Calculated properties

## Ga5AlN6 in R3, rhombohedral
DFT (LDA) results
E_f: -0.94 eV per atom

## ScYIr4 in F-43m
PET-MAD-S 1.6 (machine-learned potential) results
E_f: -0.85 eV per atom

## SnInAg6 in Fm-3m, cubic
PET-OMat-S (machine-learned potential) results
E_f: -0.02 eV per atom

## PbSiO4 in Cmmm, orthorhombic
DFT (LDA) results
E_f: -1.92 eV per atom

## RuRhAl in Cmcm
DFT-PBEsol results
E_f: -0.22 eV per atom

## Sn2CdPbSe4 in P2/m, monoclinic
DFT-PBEsol results
E_f: -0.46 eV per atom

## Sc2LuS4 in C2/m, monoclinic
r2SCAN+SOC results
E_f: -2.28 eV per atom

## Rh2ZrSr in P4/mmm, tetragonal
DFT-PBEsol results
E_f: -0.53 eV per atom

## Bi2Zr3 in R-3m, rhombohedral
DFT (r2SCAN) results
E_f: -0.34 eV per atom

## Al5MoTi2 in Pmmm, orthorhombic
SCAN results
E_f: -0.38 eV per atom

## W2PbBaO6 in Fm-3m, cubic
DFT (r2SCAN) results
E_f: -2.11 eV per atom

## ZnAuPd in I4mm, tetragonal
DFT (r2SCAN) results
E_f: -0.36 eV per atom

## PtTiSi in P63mc, hexagonal
PET-MAD-S 1.6 (machine-learned potential) results
E_f: -1.00 eV per atom

## Pb7S2Se2Te3 in R-3m
DFT-PBEsol results
E_f: -0.46 eV per atom

## YLaMg in Cmcm, orthorhombic
DFT-PBEsol results
E_f: -0.05 eV per atom

## PbCsI3 in I4/mcm, tetragonal
PET-OMat-S (machine-learned potential) results
E_f: -1.16 eV per atom
measured: PbCsI3 (Pnma): formation enthalpy -538.9 kJ/mol (solution calorimetry in DMSO)

## BiTaO4 in Cmc21
DFT (LDA) results
remark: doubtful: it includes the strain energy of another functional's geometry
E_f: -2.59 eV per atom

## LaCl2I in R-3m, rhombohedral
vdW-DF-cx results
E_f: -2.32 eV per atom

## Sc3ZnC in Pm-3m
DFT (LDA) results
E_f: -0.43 eV per atom

## ordered Hf1.5Zr0.5InC in P3m1, trigonal
MACE-MPA-0 (machine-learned potential) results
E_f: -0.75 eV per atom

## In2BaH2 in P-3m1, trigonal
hybrid DFT (HSE06) results
E_f: -0.43 eV per atom

## ordered Ga0.6Al0.4As0.2Sb0.8 in R3m, rhombohedral
DFT (LDA) results
remark: doubtful: it includes the strain energy of another functional's geometry
E_f: -0.14 eV per atom

## HfCuAl in P4/nmm
r2SCAN+SOC results
E_f: -0.29 eV per atom

## Ti4NbC4 in I4/m
r2SCAN+SOC results
E_f: -0.94 eV per atom

## ordered Hf0.5Ti0.5Ge2 in Amm2, orthorhombic
DFT (r2SCAN) results
E_f: -0.44 eV per atom

## Rb3MoO3F3 in R3
DFT-PBEsol results
E_f: -2.48 eV per atom

## NaCsTe in P-6m2, hexagonal
vdW-DF3-opt1 results
E_f: -1.00 eV per atom

## NbLuS4 in I41/a, tetragonal
DFT-PBEsol results
E_f: -1.21 eV per atom

## VTa3Ti2C4 in C2, monoclinic
DFT-PBEsol results
remark: doubtful: it relaxed to a cell whose proportions differ from the given one's by over 8%
E_f: -0.70 eV per atom

## Ca3SrBa2As6 in R32, rhombohedral
DFT (LDA) results
E_f: -1.12 eV per atom

## GaCoSr in P4/nmm, tetragonal
DFT (r2SCAN) results
E_f: -0.17 eV per atom

## NiRu5 in P4/mmm, tetragonal
hybrid DFT (HSE06) results
E_f: 0.21 eV per atom